With r2SCAN+rVV10, we obtain for Ba2SrIn2Se6 (space group C2/m) a net moment of 0.00 μB per atom. With HSE06, we obtain for KNa5Si4B12 (space group P3m1) a calculated least direct gap of 1.59 eV. Calculations on a (111)-oriented Er4Ge6Ir7 surface (space group Im-3m, #229) with r2SCAN yield a surface energy of 1.78 J/m². With r2SCAN, we obtain for Hf2N5RbZr2 (space group R-3m, #166) a volume of 13.5 Å³ per atom. Calculations on WO3 (tungstic oxide) (space group P-42_1m, #113) with r2SCAN yield a density of 6.73 g/cm³, an energy above competing phases of 10 meV/atom and a cohesive energy of 6.43 eV/atom. Measurements on WO3 (P21/c) find a density of 7.16 g/cm³ (specific gravity) and a cohesive energy of 2439.8 kJ/mol (standard enthalpy of atomisation at 298 K). Calculations on Na16Li4H2(CH3)(CN2)8(NH2) (space group P1, #1) with r2SCAN+rVV10 yield a shear modulus of 18 GPa and a Young's modulus of 46 GPa. With r2SCAN, we obtain for Hf4N9Y4 (space group Immm, #71) a shear modulus of 120 GPa and a Young's modulus of 296 GPa. Calculations on a (100)-oriented Ir2Y2Zn surface (space group Immm, #71) with r2SCAN (remark: on (100), C next to Y, H to Ir) yield an energy of CH4's fragments side by side in r2SCAN of -0.47 eV. Calculations on a (331)-oriented Al2LiRh surface (space group Fm-3m, #225) with r2SCAN yield a surface energy of 1.45 J/m². With r2SCAN, we obtain for LaZr2N3 (space group Immm) an energy of formation of -1.69 eV per atom. With HSE06, we obtain for Mg2In2Se5 (space group Pm) a calculated band gap of 1.45 eV. Calculations on a (110)-oriented CoNi16O32Si7 surface (space group P-43m, #215) with r2SCAN+U (remark: may be polar) yield a surface energy of 1.98 J/m². With r2SCAN, we obtain for LaSn (space group Cmcm, #63) an energy of formation of -0.92 eV per atom. With DD-RSH-CAM with spin-orbit coupling, we obtain for ordered Ba0.5Ca0.5H2 (space group P4/nmm, #129) a calculated excess of the least direct gap over the band gap by DD-RSH-CAM of 0.35 eV. With r2SCAN+rVV10, we obtain for a (100)-oriented GeS3Sn2 surface (space group Pnma, #62) (against: TiO2) a semilocal ionisation energy of 4.46 eV and a semilocal electron affinity of 3.66 eV. With r2SCAN+rVV10, we obtain for a (310)-oriented InLa5Se4 surface (space group I4/m, #87) a surface energy of 0.73 J/m². With r2SCAN, we obtain for the (310) surface plane of CaMoO4 (calcium molybdate) (space group I4_1/amd, #141) a surface energy of 0.51 J/m². Calculations on a (3-1-21)-oriented Ba4Bi3KSr3Te3 surface (space group R3, #146) with r2SCAN+rVV10 yield a surface energy of 0.58 J/m². With r2SCAN, we obtain for Hf9Li3N11 (space group P-3m1, #164) a bulk modulus of 237 GPa. Calculations on the (21-31) surface of LuAl3Te6 (space group P-31c) with r2SCAN+rVV10 yield a surface energy of 0.39 J/m². Calculations on I2Sb2V (space group P-3m1, #164) with r2SCAN+rVV10 yield a largest atomic moment of 2.66 μB, a magnetisation of 0.00 T and a lead of parallel spins over the best other order of -6 meV per magnetic atom. With r2SCAN, we obtain for K4Li25 (space group I-43m) a shear modulus of 4 GPa and a Young's modulus of 11 GPa. With r2SCAN, we obtain for AlB4Nb (space group P6/mmm, #191) an energy of formation of -0.41 eV per atom. Calculations on CsN30Y30 (space group C2/m, #12) with r2SCAN+rVV10 yield an energy of formation of -1.91 eV per atom. With r2SCAN, we obtain for N3NaY3 (space group P4/mmm, #123) (remark: the magnetic order is undecided) a net moment of 0.11 μB per atom. Calculations on Li5Se12Ta6 (space group Pnnm, #58) with r2SCAN yield a bulk modulus of 69 GPa. With r2SCAN, we obtain for Pr5In2As4 (space group I4/mmm) a shear modulus of 43 GPa and a Young's modulus of 107 GPa. With PBEsol, we obtain for C2Re3V (space group P6_3/mmc, #194) a calculated band gap of 0.00 eV. Calculations on Ag4O5Si (space group I-4, #82) with r2SCAN yield a net moment of 0.20 μB per atom. Calculations on ottemannite tin sesquisulfide with r2SCAN+rVV10 yield a volume of 23.8 Å³ per atom. In the lab, it shows a volume of 23.28 Å³/atom (diffraction). With r2SCAN+rVV10, we obtain for a neutral Te vacancy in NaSr4GaAs2Te3 (space group Cccm) (Te-rich) a defect formation energy of 4.22 eV. Calculations on MnPt4 (space group C2/m, #12) with r2SCAN yield an energy of formation of -0.40 eV per atom.